Compound  Symmetry  System  experiment  Functional  Remark  Result
IrSe2  P42/mnm  -  IrSe2 (Pnma): volume = 19.35 Å³/atom (diffraction)  DFT-LDA  -  atomic volume 20 Å3/atom
orthorhombic NbCr5Mo6  Immm  -  -  PET-OMat-S (machine-learned potential)  -  bulk modulus B0 229 GPa
tetragonal HfGe2  I4/mmm  -  HfGe2 (Cmcm): volume = 18.03 Å³/atom (diffraction)  r2SCAN meta-GGA  -  atomic volume 18 Å3/atom
orthorhombic ZrS3  Cmcm  -  ZrS3 (P21/m): hole mass = 0.49 m_e (along a, nano-ARPES)  r2SCAN+D3(BJ)  doubtful  directionally averaged hole effective mass (harmonic mean) 1.248 m_e
tetragonal Mg4Ag3  I4/mmm  -  -  r2SCAN meta-GGA  -  atomic volume 19 Å3/atom
monoclinic CoNi7Si2Ge2  Pm  (010) in-plane biaxial strain of +1%  -  DFT (PBEsol)  -  electronic DOS in a window of about ±0.4 eV centered on the Fermi energy 0.461 states/eV per atom; ΔE vs. the undeformed cell 1.705 meV atom⁻¹; average in-plane stress (tensile positive) 2.482 GPa
tetragonal BaZrN2  P4/nmm  +3% uniaxial deformation along [001]  unstrained BaZrN2 (P4/nmm): smallest direct gap = 1.99 eV (298 K, diffuse reflectance)  HSE06 hybrid DFT  -  theoretical direct gap Eg,dir 2.193 eV; directionally averaged hole effective mass (harmonic mean) 0.533 m_e; ΔE vs. the undeformed cell 4.383 meV atom⁻¹; tension-positive uniaxial stress 2.557 GPa
monoclinic Sn2ZnO3  P2_1/m  -  -  rev-vdW-DF2  -  formation energy per atom -1.3 eV atom⁻¹
In3Al2N2P3  R3m  -3% biaxial strain in the (0001) plane, other dimensions held  -  DFT (PBEsol)  -  ΔE vs. the undeformed cell 24.87 meV atom⁻¹; average in-plane stress (tensile positive) -7.287 GPa
monoclinic AsFCl2  Cm  -  -  rev-vdW-DF2  -  atomic volume 25 Å3/atom
L12 VPd3  -  (001) in-plane biaxial strain of -0.5%  unstrained VPd3 (I4/mmm): volume = 14.34 Å³/atom (diffraction)  r2SCAN-L  -  atomic volume 15 Å3/atom
tetragonal SrMg2Cd2  I4/mmm  -  -  HSE06 hybrid DFT  -  lowest zone-center optical phonon frequency (negative if imaginary) 70.27 cm⁻¹
rhombohedral Al2B3P4As  R3m  (0001) in-plane biaxial strain of -3%  -  r2SCAN meta-GGA  -  unit-cell parameter a 3.387 angstrom; c 44.30 angstrom; crystallographic density Dx 3.228 g/cm3; mean distance to the closest neighbouring atom 2.070 angstrom; minimum first-shell coordination distance d_min of Al 2.222 angstrom; first-shell Al bond distance (max.) 2.376 angstrom
tetragonal Mg3HgN2O  P4/mmm  -  -  DFT (PBEsol)  -  GH 65.42 GPa; VRH Young's modulus 166.6 GPa; elastic stiffness c11 219.4 GPa; elastic stiffness c12 54.16 GPa; elastic stiffness c13 64.12 GPa; elastic stiffness c33 315.8 GPa
monoclinic ordered Ge2Se2.5S0.5  C2/m  -  -  DFT (PBEsol)  -  formation energy per atom -0.2 eV atom⁻¹
Ba2CuO2Cl2  I4/mmm  on the lattice of Sr2CuO2Cl2  -  r2SCAN+rVV10  -  mean distance to the closest neighbouring atom 2.444 angstrom; average of the 4 shortest interatomic distances from the Ba site 2.657 angstrom
SnSiO4  F-43m  -  -  SevenNet-l3i5 (machine-learned potential)  -  lowest zone-center optical phonon frequency (negative if imaginary) -116.2 cm⁻¹
monoclinic C7F5N  Pc  -  -  DFT-LDA  -  theoretical direct gap Eg,dir 3.701 eV
SrPdNiBiSb  P4/nmm  -  -  DFT-LDA  -  theoretical Eg 0.0 eV
orthorhombic MgPb2ZnTe4  Pmm2  -  -  AM05  -  theoretical Eg 0.7 eV
orthorhombic TiNbRu2Co2  Imm2  (010) in-plane biaxial strain of +0.75%  -  HSE12s  -  theoretical Eg 0.0 eV
trigonal BaCa2CuSi2O8  P-3m1  -  -  r2SCAN meta-GGA  -  unit-cell parameter a 5.445 angstrom; c 6.783 angstrom; crystallographic density Dx 4.436 g/cm3; mean distance to the closest neighbouring atom 1.824 angstrom
monoclinic Ge3Si4C3  Cm  pressure: 12 GPa  -  PBEsol+D3(BJ)  doubtful: the k-mesh, or the interpolation on it, may be too coarse  electronic DOS in a window of about ±0.2 eV centered on the Fermi energy 0.127 states/eV per atom
trigonal CaBeAsH  P3m1  -  -  HSE06 hybrid DFT  -  theoretical direct gap Eg,dir 3.058 eV; GH 55.11 GPa; VRH Young's modulus 129.9 GPa; elastic stiffness c11 169.9 GPa; elastic stiffness c12 39.69 GPa; elastic stiffness c13 25.47 GPa